Computed values

Calculations on Ba₂SiSe₃S in P2₁/m with r2SCAN+rVV10 yield an enthalpy of formation of -1.75 eV atom⁻¹. When BiSeI (Pnma) is measured, the formation enthalpy is -102.7 kJ/mol (powder, 298 K, EMF of concentration cells). With r2SCAN+rVV10, we obtain for bismuth selenoiodide in P2₁/m an enthalpy of formation of -0.48 eV atom⁻¹.